formula	symmetry	case	theory	remark	result	lab value
CdCoBr4	-	two-dimensional structure, biaxially strained in plane by +2%	DFT-PBE	-	ionization energy 6.30 eV	-
monoclinic HfPtS4	P2/m	-	HSE06@PBE	-	calculated smallest direct gap 1.733 eV	-
tetragonal BaTiO3	P4mm	+2.4% (110) biaxial strain, out-of-plane dimension fixed	DFT-PBEsol	-	electron effective mass 0.67 m_e	unstrained BaTiO3 (P4mm): electron mass 6.5 m_e
GaAlP2	P-4m2	+2% biaxial strain in the (001) plane, other dimensions held	DFT-PBE	-	total (electronic + ionic) dielectric constant 12.1	-
NaTa3O8	Pmmn	-	DFT-PBEsol	-	unit-cell parameter a 3.798 angstrom; unit-cell edge length b 8.765 angstrom; cell parameter along the c axis 10.30 angstrom; crystallographic density D_x 6.723 g cm⁻³; avg. NN distance r_NN 1.904 angstrom; minimum first-shell coordination distance d_min of Ta 1.772 angstrom	-
trigonal In3GaSe4	P3m1	-	PET-OMat-S+D3(BJ) (machine-learned potential)	-	cell volume per atom 28.0 Å3/atom	-
monoclinic Sc2Te3	C2/c	biaxially strained by +2% in the (001) plane	DFT-PBEsol	-	lowest zone-centre optic mode frequency (negative when imaginary) 64.41 cm^-1	-
CdIn2SiO6	P4/mmm	at 16 GPa	DFT (LDA)	-	cell volume per atom 10.5 Å3/atom	-
K2NiF4-type Sr2TiO4	-	-	LAK	-	hole effective mass (harmonic mean over directions) 1.531 m_e	-
tetragonal Ca3LaGe8	P-4m2	-	DFT-r2SCAN	-	E_f -0.53 eV/atom	-
HfWCSi	R3m	+1.6% biaxial strain in the (0001) plane	DFT-PBEsol	-	calculated bandgap energy 0.00 eV	-
tetragonal MgCd2Mn3Te6	P4/mmm	-	DFT (LDA)	-	density of states N(E) averaged over approximately E_F ± 0.4 eV 0.422 states/eV per atom; electron spin polarization in an energy window around E_F -13.06 %; largest on-site spin moment 4.461 μ_B	-
rhombohedral Ba2LaTaO6	R-3	-	DFT-PBEsol	-	unit-cell parameter a 6.122 angstrom; cell parameter along the c axis 14.65 angstrom; crystallographic density D_x 7.232 g cm⁻³; avg. NN distance r_NN 2.171 angstrom	-
trigonal CoCuGa3	P3m1	cell parameters taken from CoCuAl3	DFT-PBE	-	density of states N(E) averaged over approximately E_F ± 0.2 eV 0.294 states/eV per atom; direction-averaged ω_p 4.666 eV; unscreened plasma energy in the basal plane 5.110 eV; Drude ħω_p (c-axis component) 3.618 eV; ⟨ρλ⟩ (orientational average) 15.51 10⁻¹⁶ Ω m²; ρ_0λ within the basal plane 13.05 10⁻¹⁶ Ω m²	-
hexagonal CdTe	-	-	DFT-r2SCAN	without LO-TO splitting	highest Γ-point phonon frequency 143 cm^-1	CdTe (F-43m): highest zone-centre phonon 141 cm⁻¹ (Raman scattering)
cubic Cd	Fm-3m	-	DFT-r2SCAN	-	density of states N(E) averaged over approximately E_F ± 0.2 eV 0.366 states/eV per atom	-